## SnNbZr (space group I4/mmm, No. 139)
PBEsol results
incompressibility: 136 GPa

## LaK$_2$RbBr$_6$ (space group R3, No. 146), -1% biaxial strain in the (0001) plane
r2SCAN results
static relative permittivity: 5.2

## Cu2Te (space group P63/mmc)
SG4 results
remark: without LO-TO splitting
highest optical phonon frequency at Γ: 220 cm^-1

## Ba2TiMnSe6 (space group P-3m1), +1.5% biaxial strain in the (0001) plane
LDA results
remark: not the ground state
electronic density of states near the Fermi level (within about 0.2 eV): 0.335 states/eV per atom
spin polarisation near the Fermi level: -3.52 %
maximum local spin moment: 2.684 μB

## AlSc$_3$N$_4$ (space group Pm$\bar{3}$m, No. 221), at 6 GPa
r2SCAN results
remark: without LO-TO splitting
highest optical phonon frequency at Γ: 597 cm^-1

## Ba4SrN2S2 (space group C2/m)
DD-RSH-CAM results
calculated energy gap: 1.84 eV

## CrMoSi4C6 (space group P3m1)
TM results
formation energy: 0.05 eV atom⁻¹

## In6N3PAs2 (space group P31m), at 8 GPa
OFR2 results
electronic density of states near the Fermi level (within about 0.4 eV): 0.136 states/eV per atom

## Hf$_2$TeSe$_5$ (space group Pm, No. 6)
HSE06+D3(BJ) results
mixing energy relative to HfSe$_3$ and HfTe$_3$ in the P21/m structure: -0.614 meV atom⁻¹

## AuMgRbSe$_2$ (space group Cmme, No. 67)
r2SCAN results
frequency of the lowest Γ-point optical mode (negative values denote imaginary frequencies): 29.69 cm^-1
direction-averaged optical dielectric constant: 4.661
long-wavelength refractive index n$_∞$ averaged over polarisation directions: 2.159

## alpha-Zn2V2O7 (space group C2/c), +2.25% shear strain between [010] and [100]
HISS results
calculated energy gap: 4.68 eV

## W$_3$Ti (space group Immm, No. 71), on the lattice of TiCr3
PBEsol results
remark: without LO-TO splitting
highest optical phonon frequency at Γ: 431 cm^-1

## silver(I) dicyanamide (space group Pnma, No. 62), -1% biaxial strain in the (001) plane
r2SCAN results
calculated energy gap: 3.90 eV

## Zn4S2SeTe (space group Pm), -0.8% uniaxial strain along [100]
Stillinger-Weber (force field) results
cell volume per atom: 22.8 Å^3/atom

## MoSiN$_2$ (space group P3m1, No. 156)
PBEsol results
second-order elastic constant C$_{13}$: 146.4 GPa
second-order elastic constant C$_{33}$: 530.7 GPa
second-order elastic constant C$_{44}$: 136.8 GPa
Poisson's ratio (Hill): 0.310
longitudinal sound speed in the polycrystalline material: 8.434 km s⁻¹
isotropic aggregate V$_S$: 4.422 km s⁻¹

## Sn$_3$PdSr (space group I4mm, No. 107)
r2SCAN results
crystallographic density D$_x$: 6.940 g/cc
mean nearest-neighbour (NN) spacing: 2.827 angstrom
lattice constant a: 4.821 angstrom
lattice parameter c: 11.33 angstrom
average Sn-site bond length (first coordination sphere): 3.097 angstrom
lab value: a = 4.793 Å (X-ray powder diffraction)

## AlGa$_3$InP$_5$ (space group Imm2, No. 44)
r2SCAN results
crystallographic density D$_x$: 3.934 g/cc
mean nearest-neighbour (NN) spacing: 2.387 angstrom
lattice constant a: 3.918 angstrom
b-axis length: 3.918 angstrom
lattice parameter c: 27.82 angstrom
avg. NN distance at the P site (4 neighbors): 2.404 angstrom

## RbYSe2 (space group R-3m), on the lattice of RbScSe2
DD-PBE0 results
calculated direct band gap: 3.442 eV

## Hf3ZrS8 (space group C2/m)
r2SCAN results
remark: without LO-TO splitting
highest optical phonon frequency at Γ: 412 cm^-1

## Sr2YAgSe4 (space group P2/m)
r2SCAN results
electron effective mass m*: 0.46 m0

## Ir$_4$PtNb (space group F$\bar{4}$3m, No. 216)
r2SCAN results
crystallographic density D$_x$: 18.61 g/cc
mean nearest-neighbour (NN) spacing: 2.697 angstrom
lattice constant a: 7.225 angstrom
avg. NN distance at the Ir site (6 neighbors): 2.554 angstrom

## AlNbPt2 (space group P4/mmm)
HSE06 results
remark: without LO-TO splitting
highest optical phonon frequency at Γ: 339 cm^-1

## Na2CdOTe (space group P4/mmm)
vdW-DF2 results
incompressibility: 41 GPa

## Ta3CN2 (space group P-62m)
PBEsol results
electrical resistivity at 300 K: 20.3 uOhm cm

## NbLuMg$_2$O$_6$ (space group R3, No. 146)
r2SCAN results
calculated energy gap: 4.19 eV

## Au$_2$PdTi (space group Pmmn, No. 59)
LDA results
remark: doubtful: it includes the strain energy of another functional's geometry
formation energy: -0.50 eV atom⁻¹

## SnTiSc$_2$O$_7$ (space group Cm, No. 8)
PBEsol results
incompressibility: 128 GPa

## SrHgAsH (space group P3m1)
MACE-MPA-0+D3(BJ) (machine-learned potential) results
formation energy: -0.54 eV atom⁻¹

## SnSi3 (space group Imm2), +1.6% uniaxial strain along [001]
HSE06 results
cell volume per atom: 23.5 Å^3/atom

## RhAgCaH$_6$ (space group F$\bar{4}$3m, No. 216)
GLLB-SC results
calculated direct band gap: 5.031 eV

## Sn$_2$VI$_6$ (space group C2/m, No. 12)
r2SCAN+rVV10 results
cell volume per atom: 38.3 Å^3/atom

## silver metaborate (space group C2/c, No. 15)
GW (G0W0@r2SCAN) results
calculated energy gap: 3.58 eV